Calculated properties

DFT (PBE) predicts that the (110) surface of magnesium monoxide (MgO) (6.0 Å thick film) has an ionisation energy of 4.43 eV. When MgO (Fm-3m) is measured, the ionisation energy is 6.7 eV (MIES).

DFT (PBEsol) gives trigonal RuCo (P-3m1, no. 164) a calculated energy band gap of 0.00 eV.

PBE+D3(BJ) predicts that the P(As) defect in orthorhombic vanadium(V) oxide arsenate (VAsO5) (Pmn2_1, no. 31) (on 1 of 4 sublattice sites) has a substitution energy E_sub of -2.81 eV.

DFT (r2SCAN) predicts that Sb substituting for Sn in Cu2FeSnS4 (Fmm2) (1 in 4) (remark: doubtful: it includes the strain energy of another functional's geometry) has a substitution energy E_sub of 1.27 eV.

PBE+D3 gives a 2D sheet of rhombohedral Al2SeS (R3m, no. 160) (4 layers thick) (remark: doubtful) an ionisation energy of 5.45 eV.

DFT (r2SCAN) predicts that the Ge(Sb) defect in tetragonal Al3As2Sb (I-4m2, no. 119) (on 1 of 5 sublattice sites) (remark: doubtful: it includes the strain energy of another functional's geometry) has a substitution energy E_sub of 1.07 eV.

PET-OMAD-S+D3(BJ) (machine-learned potential) predicts that monoclinic Ga4Al2PN5 (C2, no. 5) has a polycrystalline longitudinal sound velocity of 7.482 km/s, a polycrystalline transverse sound velocity of 4.116 km/s and a Debye characteristic temperature from elastic data of 594.1 K.

DFT (r2SCAN) predicts that N substituting for C in 3C-SiC (F-43m) (1 in 27) has a calculated widest gap in the density of states around EF of 1.692 eV and a calculated E_LUMO − E_HOMO of 0.000 eV. Measurements on undoped SiC (β (cubic, diamond-type), F-43m) find a band gap of 2.2 eV.

PET-OMat-S (machine-learned potential) gives orthorhombic NbWMo(010) (Fmm2, no. 42) (4.5 Å thick film) a specific surface energy of 2.63 J/m^2.

DFT (PBEsol) gives the (010) surface of orthorhombic caesium peroxide (CsO) (Immm, no. 71) (9.5 Å thick film) an electron affinity of 1.17 eV.

rev-vdW-DF2 gives a 2D sheet of monoclinic SnGeSSe (P2_1/m, no. 11) (2 layers thick) a cleavage energy of 0.44 J/m^2.

vdW-DF-C09 predicts that a 2D sheet of orthorhombic Zr3TiSe8 (Pmm2, no. 25) (1-layer-thick film) (remark: doubtful) has an ionisation energy of 5.86 eV.

PBE+D3(BJ) predicts that a 2D sheet of monoclinic Hf3ZrSSe7 (Cm, no. 8) (2 layers thick) has a cleavage energy of 0.48 J/m^2.

MACE-MPA-0 (machine-learned potential) predicts that monoclinic zinc metasilicate (ZnSiO3) (C2/m, no. 12) has a cell volume per atom of 9.9 Å^3/atom. Experimentally, ZnSiO3 (C2/c) has a volume of 11.05 Å³/atom (diffraction).

hybrid DFT (HSE06) gives trigonal Na3ClI2 (P-3m1, no. 164) a calculated smallest direct gap of 4.335 eV.

MACE-MPA-0 (machine-learned potential) gives the (100) surface of CoNi2Si6 (I4/mmm) (7.6 Å film) a specific surface energy of 1.34 J/m^2.

PET-OMAD-S+D3(BJ) (machine-learned potential) gives monoclinic SnSSe (Cm, no. 8) a cell volume per atom of 22.3 Å^3/atom.

hybrid DFT (HSE06) gives a 2D sheet of rhombohedral BiSbSe3 (R3m, no. 160) (3 layers thick) (remark: doubtful) an ionisation energy of 5.48 eV.

DFT (PBE) predicts that orthorhombic SiCO4(110) (C222_1, no. 20) (13.5 Å thick film) has an avg. NN distance rNN of 1.400 Å, a slab thickness between the outermost nuclei of 14.34 Å and a shortest interatomic contact of 1.194 Å.

PET-OMat-S (machine-learned potential) predicts that hexagonal zirconium(IV) carbide (ZrC) (P6_3/mmc, no. 194) has a cell volume per atom of 15.4 Å^3/atom. In experiments on ZrC (Fm-3m), the volume is 12.98 Å³/atom (298 K, diffraction).

revPBE gives the (100) surface of ZrTiO4 (C2/m) (5.1 Å film) an electron affinity of 3.10 eV.

DFT (PBEsol) gives CuSc (Cmcm) a density of states within about 0.2 eV of the Fermi energy of 0.830 states/eV per atom.

hybrid DFT (HSE06) gives the Cl(Se) defect (site 3 of 4) in trigonal TiSnSe4 (P3m1, no. 156) (on 1 of 16 sublattice sites) a calculated widest gap in the density of states around EF of 0.681 eV and a calculated E_LUMO − E_HOMO of 0.000 eV.

MS2 gives the Ta(Ti) defect in orthorhombic TiNbGe4 (F222, no. 22) (x_Ta = 25%) a density of states within about 0.4 eV of the Fermi energy of 0.364 states/eV per atom.